{"formula": "In₂Au₃As₅", "sg": "No. 160", "xc": "MACE-MPA-0 (machine-learned potential)", "cell volume per atom [Å^3/atom]": 27.1}
{"formula": "ScPb₂TaO₆", "sg": "No. 38", "xc": "PBEsol", "cell volume per atom [Å^3/atom]": 13.6}
{"formula": "NiCu₂Zn", "sg": "No. 123", "xc": "PBEsol", "cell volume per atom [Å^3/atom]": 11.4, "lab value": "volume 12.01 Å³/atom (diffraction)"}
{"formula": "CrP", "sg": "No. 63", "xc": "r²SCAN+rVV10", "cell volume per atom [Å^3/atom]": 11.6, "lab value": "CrP (Pnma): volume 12.47 Å³/atom (diffraction)"}
{"formula": "Na₂SiSeO₆", "sg": "No. 146", "xc": "r²SCAN+D4", "cell volume per atom [Å^3/atom]": 10.4}
{"formula": "Al₂PNbO₈", "sg": "No. 65", "xc": "SevenNet-l3i5 (machine-learned potential)", "cell volume per atom [Å^3/atom]": 9.4}
{"formula": "Pd₇Li", "sg": "No. 225", "xc": "PBEsol", "cell volume per atom [Å^3/atom]": 14.2}
{"formula": "TiPt2Cu", "sg": "I4/mmm", "xc": "PBEsol", "cell volume per atom [Å^3/atom]": 14.0}